Crystal  Symmetry  Case  Method  Result  observed
(100)-oriented orthorhombic SnAg3 surface  Imm2, orthorhombic  4.7 Å film  HSE06  calculated energy gap 0.0 eV  bulk SnAg3 (Pmmn): band gap 0 eV (a metal, no gap)
Cu3Au-type Pt3Ti  -  titanium-site tantalum (TaTi), 1 in 8  r2SCAN  substitutional energy 1.1 eV  -
monoclinic CaH2PbO2Br2  Cm, monoclinic  bromine-site iodine (IBr) (site 2 of 2), 1 in 8  r2SCAN  substitutional energy 0.6 eV  -
(101)-oriented tetragonal NiIr4Mo5 surface  P4/mmm, tetragonal  10.8 Å film  PBEsol  electron work function 4.5 eV  -
rhombohedral NiO  R-3m, rhombohedral  nickel-site vanadium, 1 in 26  HSE06  calculated largest energy gap near the Fermi level 2.420 eV; calculated ε(lowest unoccupied) − ε(highest occupied) 2.052 eV; total spin moment ms of the cell 1 μ_B; largest on-site spin moment 2.391 μ_B  undoped NiO (R-3m): band gap 4.0 eV (powder, O K-edge x-ray emission and absorption)
La2Au3Zn6  P31m  neutral Zn vacancy (8-fold site), 33-atom cell, from the pure elements  r2SCAN  defect formation energy 0.9 eV  -
SrMg2Ag9  C2/m  In substituting for Ag (site 1 of 3), 1 in 27  PBEsol  mean density of states in a window of roughly ±0.4 eV centred on EF 0.357 states/eV per atom  -
cubic Pd7Ca  Fm-3m, cubic  palladium-site gold (AuPd) (next to 12 Pd), 1 in 28  r2SCAN  mean density of states in a window of roughly ±0.4 eV centred on EF 1.080 states/eV per atom  -